First-principles data

| crystal | space group | case | theory | remark | result | experiment |
|---|---|---|---|---|---|---|
| PbC3 | P-4m2 | - | rev-vdW-DF2 | - | cell volume per atom 12 Å3/atom | - |
| wurtzite AlN | P63mc | +2% uniaxial strain along [0001] | MEAM (force field) | - | cell volume per atom 11 Å3/atom | unstrained AlN (P63mc): volume 10.43 Å³/atom (diffraction) |
| GeSi2N4 | P21/m | +1.6% axial strain along [010] at fixed cross-section | HSE06@PBE | - | calculated minimum vertical band gap 5.238 eV | - |
| HfCl4 | P2/c | - | PBE+D3(BJ) | - | electron band mass 2.63 m₀ | - |
| Rb2NiC2O6 | Fdd2 | - | r²SCAN | - | magnetic moment per atom 0.0 Bohr magnetons per atom | - |
| TaNb3Co8 | R3m | - | PET-OMat-S (machine-learned potential) | without LO-TO splitting | highest phonon wavenumber at q = 0 (without LO–TO splitting) 356 1/cm | - |
| K2CaC2O6 | R-3m | +3% uniaxial strain along [1-100] | PBEsol+D3 | - | cell volume per atom 13 Å3/atom | unstrained K2CaC2O6 (R-3m): volume 13.76 Å³/atom (diffraction) |
| GaB3N3As | Pmm2 | - | PBE+D3(BJ) | - | lowest Γ-point phonon frequency excluding acoustic modes (imaginary reported as negative) -127.3 1/cm | - |
| Ga2Al3P3As2 | R3m | +1.5% biaxial strain parallel to (0001) | PBEsol+D3 | - | electron band mass 0.12 m₀ | - |
| CuAlTe2 | - | sheet, +3% uniaxial strain in its plane, at right angles to a shortest lattice vector | optB88-vdW | - | hole effective mass (harmonic mean over directions) 0.412 m₀; elastic strain energy 5.677 meV/atom; σ2D (uniaxial, tensile positive) 1.490 N/m | - |
| TaSbO5 | P2/m | - | PBEsol | - | lowest Γ-point phonon frequency excluding acoustic modes (imaginary reported as negative) -91.20 1/cm; one-third of the trace of the high-frequency dielectric tensor 4.905; n_avg (long-wavelength limit, mean over directions) 2.215 | - |
| Ga2TeSe | R3m | P = 3 GPa | PBEsol+D3 | without LO-TO splitting | highest phonon wavenumber at q = 0 (without LO–TO splitting) 315 1/cm | - |